DFT results

r²SCAN run on In6Se7 (P21/m), +1% uniaxial strain along [100] finished: calculated minimum direct band gap = 0.244 eV; vs expt.: unstrained In6Se7 (P21/m): smallest direct gap = 0.81 eV (20 K, microthermoreflectance)